{"compound": "Zr2Mo2C3 (11-20)", "space_group": "R3m", "system": "6.3 Å thick layer", "method": "r2SCAN meta-GGA", "mean distance to the closest neighbouring atom [Å]": 2.066, "distance between the top and bottom atomic planes of the slab [Å]": 5.046, "minimum interatomic distance [Å]": 1.971}
{"compound": "AgAlSiTe4", "space_group": "I-4", "system": "V(Si)^×, calculated in a cell of 35 atoms", "method": "r2SCAN meta-GGA", "mean radial shift ⟨Δr⟩ of the defect's first neighbours (negative if inward) [Å]": -0.395, "maximum change in position of a host atom [Å]": 0.625}
{"compound": "Fe2Al", "space_group": "I4/mmm", "system": "(100) surface, 7.2 Å film", "method": "HSE06 hybrid DFT", "electronic density of states near the Fermi level (within about 0.2 eV) [states/eV per atom]": 0.237, "spin polarisation in the vicinity of the Fermi level [%]": -10.66, "maximum site-projected spin moment [μB]": 3.062}
{"compound": "Rb2Sb2Al2O7", "space_group": "P-3m1", "system": "H(O) (5-fold site), 1 out of 14", "method": "HSE06 hybrid DFT", "theoretical largest E_g near the Fermi energy [eV]": 2.120, "theoretical energy separation between the highest filled and lowest empty states [eV]": 1.571, "M_tot per cell [μB]": 1, "maximum site-projected spin moment [μB]": 0.502}
{"compound": "La6RuIr2Rh", "space_group": "R3", "method": "HSE06 hybrid DFT", "electronic density of states near the Fermi level (within about 0.4 eV) [states/eV per atom]": 0.456}
{"compound": "Pt4PdNi5", "space_group": "P4/mmm", "method": "HSE06 hybrid DFT", "remark": "doubtful: it includes the strain energy of another functional's geometry", "formation enthalpy [eV atom⁻¹]": -0.32}
{"compound": "Sn6Se2S3", "space_group": "C2", "method": "GGA-PBEsol", "volume per atom [Å³ per atom]": 24.6}
{"compound": "lutetium pyrosilicate (Lu2Si2O7)", "space_group": "C2/m", "system": "Cu(Si), 1 out of 6", "expt.": "undoped Lu2Si2O7 (C2/m): optical gap = 7.15 eV (10 K, exciton peak in synchrotron VUV luminescence excitation)", "method": "HSE06 hybrid DFT", "theoretical largest E_g near the Fermi energy [eV]": 4.007, "theoretical energy separation between the highest filled and lowest empty states [eV]": 1.984, "M_tot per cell [μB]": 3, "maximum site-projected spin moment [μB]": 1.176}
{"compound": "Hf2RhAu3", "space_group": "P4mm", "system": "V(Rh)^×, calculated in a cell of 24 atoms", "method": "GGA-PBEsol", "electronic density of states near the Fermi level (within about 0.4 eV) [states/eV per atom]": 0.420}
{"compound": "ilmenite-type ZnSnO3", "space_group": "R-3", "system": "Co substituting for Zn, 1 in 8", "method": "r2SCAN meta-GGA", "M_tot per cell [μB]": 3, "maximum site-projected spin moment [μB]": 2.633}
{"compound": "Ni3Au2CuSn2", "space_group": "Pm", "system": "neutral Cu-on-Ni antisite (site 3 of 3), 32-atom cell", "method": "optB88-vdW", "electronic density of states near the Fermi level (within about 0.4 eV) [states/eV per atom]": 0.541}
{"compound": "MgIn9Ga2", "space_group": "P4/mmm", "system": "neutral Ar interstitial, 24-atom cell", "method": "SG4", "electronic density of states near the Fermi level (within about 0.4 eV) [states/eV per atom]": 0.401}